DFT results

crystal  space group  theory  result  experiment
hexagonal Mn₃Sn  P6₃/mmc, No. 194  r2SCAN meta-GGA  bulk modulus 72 GPa  bulk modulus 64.5 GPa (hexagonal kagome, antiferromagnetic, single crystal, 300 K, resonant ultrasound spectroscopy)
pyrite-type silicon diarsenide  -  r2SCAN meta-GGA  energy of formation 0.03 eV/atom  SiAs2 (Pbam): formation enthalpy -11.1 kJ/mol (298 K, direct synthesis drop calorimetry)
tetragonal barium manganese arsenide  I4/mmm, No. 139  optB88-vdW  computed band gap 0.11 eV  band gap 0.86 eV (single crystal, infrared transmission)
cubic ytterbium monotelluride  Fm3̄m, No. 225  MS2  isotropic shear modulus 31.4 GPa; isotropic Young's modulus 76.0 GPa; isotropic Poisson's ratio 0.211; elastic constant C11 123 GPa; elastic constant C12 4.5 GPa; elastic constant C13 4.5 GPa  -
beta-Ge3N4  P63/m  PBE0  computed band gap 4.48 eV  -
orthorhombic barium zinc fluoride  Cmc2₁, No. 36  BLYP  isotropic shear modulus 21.1 GPa; isotropic Young's modulus 56.1 GPa; isotropic Poisson's ratio 0.327; elastic constant C11 110 GPa; elastic constant C12 39.3 GPa; elastic constant C13 57.2 GPa  -
monoclinic CaCuP₂O₇  P2₁/c, No. 14  RPBE  static permittivity 9.8  static permittivity 7.33 (ceramic, at microwave frequency)
Fe3C-type Pd₃Si  -  revPBE  lattice constant a 5.931 Å; lattice constant b 7.656 Å; lattice constant c 5.328 Å  a = 5.735, b = 7.555, c = 5.26 Å (diffraction, on the paper's own axes)
monoclinic CDP  P2₁/m, No. 11  r2SCANh  bulk modulus 24 GPa  -
ZB indium(III) phosphide  -  HSE06+D3  elastic constant C33 107 GPa; elastic constant C44 48.5 GPa; elastic constant C66 48.5 GPa  C44 45.5 GPa
paramelaconite (Cu₄O₃)  -  r2SCAN0  spin moment of Cu 0.75 μB  ordered moment 0.46 μB (for Cu, on Cu²⁺, the only magnetic site, by neutron diffraction, on a natural single crystal)
orthorhombic dinickel silicide  Pnma, No. 62  OFR2  energy of formation -0.53 eV/atom  formation enthalpy -141 kJ/mol (thermochemical value of Oelsen and Samson-Himmelstjerna)
K2O2  Cmce  MS2  volume 18.9 Å³/atom  volume 19.10 Å³/atom (diffraction)
wurtzite CdSe  P63mc  HSE06+D3  computed band gap 1.64 eV  band gap 1.8 eV (hexagonal)
rhombohedral antimony triiodide  -  HSE06+D3  computed least direct gap 2.58 eV  band gap 2.2 eV
monoclinic cupric fluoride  -  optB88-vdW  energy of formation -1.68 eV/atom  formation enthalpy -538.9 kJ/mol, or -1.862 eV/atom (monoclinic, 298 K)